formula, space group, method, result, measured
Cr3BO6, Pnma, r2SCAN meta-GGA, mass density 4.77 g/cc; E_hull (compound itself excluded from the hull) 20 meV/atom; atomization energy per atom 5.83 eV atom⁻¹, -
monoclinic MgCuAgSiTe3Se, Pc, r2SCAN+rVV10, mass density 5.19 g/cc; atomization energy per atom 3.40 eV atom⁻¹, -
hexagonal barium platinate, P63/mmc, r2SCAN meta-GGA, mass density 8.99 g/cc; E_hull (compound itself excluded from the hull) 130 meV/atom; atomization energy per atom 4.86 eV atom⁻¹, -
tetragonal magnesium thioaluminate, P4122, r2SCAN+rVV10, mass density 2.66 g/cc; E_hull (compound itself excluded from the hull) 27 meV/atom; atomization energy per atom 4.47 eV atom⁻¹, -
rhombohedral Ta8WN9 (tantalum tungsten nitride), R3m, r2SCAN meta-GGA, mass density 15.17 g/cc; E_hull (compound itself excluded from the hull) 43 meV/atom; atomization energy per atom 7.59 eV atom⁻¹; electronic DOS g(E_F) 0.09 per eV per atom, -
orthorhombic osmium sesquisilicide, Pbcn, r2SCAN meta-GGA, mass density 11.01 g/cc; atomization energy per atom 6.46 eV atom⁻¹, "density 11.15 g/cm³ (orthorhombic, X-ray density)"
MgZrAs2, R-3m, r2SCAN meta-GGA, mass density 5.30 g/cc; E_hull (compound itself excluded from the hull) 36 meV/atom; atomization energy per atom 4.26 eV atom⁻¹; electronic DOS g(E_F) 0.17 per eV per atom, -
Ir6ZnGa4Al, P4mm, r2SCAN meta-GGA, mass density 15.40 g/cc; E_hull (compound itself excluded from the hull) 13 meV/atom; atomization energy per atom 5.47 eV atom⁻¹; electronic DOS g(E_F) 0.16 per eV per atom, -
rhombohedral CaAl3 intermetallic, R-3m, r2SCAN meta-GGA, mass density 2.47 g/cc; E_hull (compound itself excluded from the hull) 8 meV/atom; atomization energy per atom 3.48 eV atom⁻¹; electronic DOS g(E_F) 0.41 per eV per atom, -
orthorhombic NbCoP (niobium cobalt phosphide), Pnma, r2SCAN meta-GGA, mass density 7.99 g/cc; E_hull (compound itself excluded from the hull) -61 meV/atom; atomization energy per atom 5.73 eV atom⁻¹; electronic DOS g(E_F) 0.44 per eV per atom, -
hexagonal barium monoxide, P-6m2, r2SCAN+rVV10, mass density 6.30 g/cc; E_hull (compound itself excluded from the hull) 108 meV/atom; atomization energy per atom 5.26 eV atom⁻¹, "BaO (Fm-3m): cohesive energy 5.04 eV per atom (with the zero-point motion left in, extrapolated to 0 K, from enthalpies of formation and atomisation); BaO (halite type, Fm-3m): density 6.02 g/cm³"
double perovskite barium magnesium tungstate, -, r2SCAN meta-GGA, mass density 7.20 g/cc; E_hull (compound itself excluded from the hull) -54 meV/atom; atomization energy per atom 6.09 eV atom⁻¹, -
sinoite (disilicon dinitride oxide), -, DFT (PBEsol), mass density 2.78 g/cc; E_hull (compound itself excluded from the hull) -22 meV/atom, "density 2.81 g/cm³ (orthorhombic, theoretical density)"
Cu2O, Pn-3m, r2SCAN+U+rVV10, mass density 6.20 g/cc; E_hull (compound itself excluded from the hull) -19 meV/atom, "density 6.14 g/cm³ (cuprite, 298 K, specific gravity)"
tetragonal LuCo2Si2 (lutetium cobalt silicide), I4/mmm, r2SCAN meta-GGA, mass density 8.34 g/cc; E_hull (compound itself excluded from the hull) -86 meV/atom; atomization energy per atom 5.37 eV atom⁻¹; electronic DOS g(E_F) 0.39 per eV per atom, -
CsZr12Ge12Sb8Te4, Cmmm, r2SCAN+rVV10, mass density 6.88 g/cc; E_hull (compound itself excluded from the hull) -5 meV/atom; atomization energy per atom 4.94 eV atom⁻¹; electronic DOS g(E_F) 0.26 per eV per atom, -
ζ-V2O5, C2/m, r2SCAN+U, mass density 3.46 g/cc; E_hull (compound itself excluded from the hull) 30 meV/atom, V2O5 (Pmmn): density 3.36 g/cm³ (293 K)
K2Na2Nd4Nb2O13, C2/c, r2SCAN meta-GGA, mass density 5.13 g/cc; E_hull (compound itself excluded from the hull) -8 meV/atom, -
orthorhombic ScFeSi (scandium iron silicide), Pnma, r2SCAN meta-GGA, mass density 4.64 g/cc; atomization energy per atom 5.06 eV atom⁻¹; electronic DOS g(E_F) 0.409 per eV per atom, -
tetragonal NbCo4NTe4, I4/m, r2SCAN meta-GGA, mass density 7.25 g/cc; E_hull (compound itself excluded from the hull) 238 meV/atom; atomization energy per atom 4.05 eV atom⁻¹; electronic DOS g(E_F) 0.17 per eV per atom, -
monoclinic BiHSe2O6, Cc, r2SCAN+rVV10, mass density 5.34 g/cc; E_hull (compound itself excluded from the hull) 27 meV/atom; atomization energy per atom 3.76 eV atom⁻¹, -
orthorhombic Zn3MoN4 (zinc molybdenum nitride), Pmn21, r2SCAN meta-GGA, mass density 5.97 g/cc; E_hull (compound itself excluded from the hull) -128 meV/atom; atomization energy per atom 4.01 eV atom⁻¹, -
rhombohedral HgZn6O7 (mercury zinc oxide), R3, r2SCAN+rVV10, mass density 6.78 g/cc; E_hull (compound itself excluded from the hull) 43 meV/atom; atomization energy per atom 3.65 eV atom⁻¹, -
trigonal Cd7Mo6C4O4, P-3m1, r2SCAN meta-GGA, mass density 8.01 g/cc; E_hull (compound itself excluded from the hull) 11 meV/atom; atomization energy per atom 4.61 eV atom⁻¹; electronic DOS g(E_F) 0.15 per eV per atom, -
orthorhombic Ac4PoTe5, Pmc21, r2SCAN+rVV10, mass density 7.69 g/cc; E_hull (compound itself excluded from the hull) 4 meV/atom; atomization energy per atom 4.90 eV atom⁻¹, -
hexagonal Zr4Mn3Fe3Ni2 intermetallic, P-6m2, r2SCAN meta-GGA, mass density 7.32 g/cc; E_hull (compound itself excluded from the hull) 51 meV/atom; atomization energy per atom 4.85 eV atom⁻¹; electronic DOS g(E_F) 0.71 per eV per atom, -
hexagonal CuReN2 (copper rhenium nitride), P63/mmc, r2SCAN meta-GGA, mass density 10.80 g/cc; E_hull (compound itself excluded from the hull) -127 meV/atom; atomization energy per atom 5.42 eV atom⁻¹, -
trigonal Hf2Tl2N (hafnium thallium nitride), P-3m1, r2SCAN+rVV10, mass density 13.85 g/cc; E_hull (compound itself excluded from the hull) 189 meV/atom; atomization energy per atom 5.25 eV atom⁻¹; electronic DOS g(E_F) 0.65 per eV per atom, -
trigonal Ti6Al3Na2RbN12, P-3m1, r2SCAN+rVV10, mass density 4.47 g/cc; E_hull (compound itself excluded from the hull) 80 meV/atom; atomization energy per atom 5.70 eV atom⁻¹, -
monoclinic antimony(III) telluride, P21/c, r2SCAN+rVV10, mass density 6.15 g/cc; E_hull (compound itself excluded from the hull) 43 meV/atom; atomization energy per atom 2.71 eV atom⁻¹, "Sb2Te3 (R-3m): cohesive energy 2.53 eV per atom (heats of formation); Sb2Te3 (rhombohedral, R-3m): density 6.5 g/cm³"
rhombohedral ReBeON2H, R3m, r2SCAN+rVV10, mass density 8.26 g/cc; E_hull (compound itself excluded from the hull) 29 meV/atom; atomization energy per atom 5.61 eV atom⁻¹, -
Ca5Sc2O8, C2/m, r2SCAN meta-GGA, mass density 3.38 g/cc; E_hull (compound itself excluded from the hull) 39 meV/atom; atomization energy per atom 6.15 eV atom⁻¹, -